DFT results

CoFe (Cmmm) by PET-OMat-S (machine-learned potential) → volume per atom 11.4 Å^3/atom [experimental value: CoFe (Pm-3m): volume 11.66 Å³/atom (diffraction)]
magnesium titanate (#99) by GW (G0W0@PBE) → theoretical energy band gap 4.56 eV [experimental value: MgTiO3 (geikielite, R-3): band gap 3.7 eV]
Sc4InN5 (#166), (0001)-plane biaxial strain: +1.6% by PET-MAD-S 1.6+D3(BJ) (machine-learned potential) → energy relative to the unstrained structure 8.431 meV atom⁻¹, average of the two in-plane principal stresses (tension taken as positive) 7.191 GPa
Pb2SeTe (#156) by SevenNet-0 (machine-learned potential) → E_f -0.43 eV/atom
TiNbGe4 (#22) by PET-MAD-S 1.6 (machine-learned potential) → VRH shear modulus G 91.47 GPa, E_Hill 219.4 GPa, Poisson's ratio (Voigt–Reuss–Hill average) 0.200, longitudinal wave velocity of the polycrystalline aggregate 5.704 km s⁻¹, polycrystalline transverse sound velocity 3.495 km s⁻¹, Debye temperature from elastic constants 456.4 K
CsPd2F5 (Imma), +1.5% biaxial strain in the (001) plane by PET-MAD-S 1.6 (machine-learned potential) → energy relative to the unstrained structure 1.584 meV atom⁻¹, average of the two in-plane principal stresses (tension taken as positive) 0.965 GPa
Ni3Fe (#166) by GGA-PBEsol → volume per atom 10.5 Å^3/atom [experimental value: Ni3Fe (Pm-3m): volume 11.14 Å³/atom (diffraction)]
GaBP2 (#164) by rVV10 (remark: doubtful: it relaxed to a cell whose proportions differ from the given one's by over 8%) → theoretical energy band gap 0.00 eV
rutile titanium dioxide (#136) by r²SCAN (remark: without LO-TO splitting) → maximum zone-center phonon frequency (no LO-TO splitting) 811 cm-1 [experimental value: highest zone-centre phonon 826 cm⁻¹ (rutile, Raman-active B2g mode)]
BiFe2AlO6 (#146) by GGA-PBE → lowest zone-center optical phonon frequency (negative if imaginary) 109.5 cm-1
GeHf2N4 (Pm) by HSE06@PBE → theoretical energy band gap 2.47 eV
MoReTe4 (#187) by vdW-DF (remark: doubtful: it includes the strain energy of another functional's geometry) → E_f 0.10 eV/atom
rutile magnesium fluoride, [110] axis strained uniaxially by +1.6% by GGA-PBE → unit-cell parameter a 4.722 Å, lattice parameter c 3.070 Å, mass per unit volume 3.023 g/cm3, mean distance to the closest neighbouring atom 2.016 Å, shortest bond length from Mg to its first coordination sphere 2.011 Å, maximum first-shell bond length around magnesium 2.043 Å [experimental value: unstrained MgF2 (sellaite, P42/mnm): density 3.18 g/cm³; unstrained MgF2 (tetragonal, P42/mnm): a = 4.621 Å]
potassium lanthanum fluoride (#187) by HSE → theoretical min. direct gap 7.916 eV
LiCu4PAs2 (#123), at 12 gigapascals by GGA-PBE → near-Fermi-level density of states (DOS, window half-width ≈ 0.2 eV) 0.299 states/eV per atom
Na2KIrF6 (#225), at the lattice parameters of Na2KAlF6 by PBE+U → theoretical min. direct gap 1.688 eV